First-principles data

SevenNet-l3i5 (machine-learned potential) gives AlNbO4 [P-4m2] a volume of 10.2 Å³/atom.
GFN1-xTB (tight binding) predicts that germanium (pressurized to 1.5 GPa) has a volume of 23.9 Å³/atom. In experiments on Ge (Fd-3m) at ambient pressure, the volume is 22.64 Å³/atom (298 K, diffraction).
PET-MAD-S 1.6+D3(BJ) (machine-learned potential) predicts that STO [Amm2, orthorhombic] has a volume of 11.8 Å³/atom. As measured, SrTiO3 (Pm-3m) has a volume of 11.85 Å³/atom (diffraction).
optB88-vdW predicts that KH2N [I-4, tetragonal] (pressurized to 2 GPa) (remark: doubtful: it relaxed to a cell whose proportions differ from the given one's by over 8%) has a volume of 15.7 Å³/atom. When KH2N (P21/m) at ambient pressure is measured, the volume is 13.86 Å³/atom (diffraction).
SevenNet-0 (machine-learned potential) gives Pb3Sr [Pm-3m, cubic] a volume of 32.0 Å³/atom. Measurements on Pb3Sr (P4/mmm) find a volume of 30.84 Å³/atom (diffraction).
DFT (PBE) gives MgCd3Se4 [Amm2] (+3% uniaxial strain along [100]) a volume of 29.3 Å³/atom.
WC predicts that AgNa2AsI6 [Fm-3m, cubic] (pressurized to 2 GPa) has a volume of 35.2 Å³/atom.
MACE-MPA-0 (machine-learned potential) predicts that ordered In0.25Sc0.5Al0.25N [P-4m2, tetragonal] (uniaxial strain ε = -2.25% along [100]) has a volume of 13.7 Å³/atom.
MACE-MPA-0 (machine-learned potential) predicts that Ba4GeSeTe4 [R3m, rhombohedral] has a volume of 39.3 Å³/atom.
r2SCAN meta-GGA gives gallium antimonide a volume of 28.7 Å³/atom.
PBE+D3(BJ) predicts that 2H-WSe2 [P63/mmc] (+2% biaxial strain in the (0001) plane) has a volume of 20.5 Å³/atom. Experiment gives unstrained WSe2 (P63/mmc) a volume of 20.26 Å³/atom (diffraction).
r2SCAN meta-GGA predicts that indium(III) antimonide (uniaxial strain ε = -1% along [111]) has a volume of 35.0 Å³/atom. When unstrained InSb (F-43m) is measured, the volume is 33.85 Å³/atom (diffraction).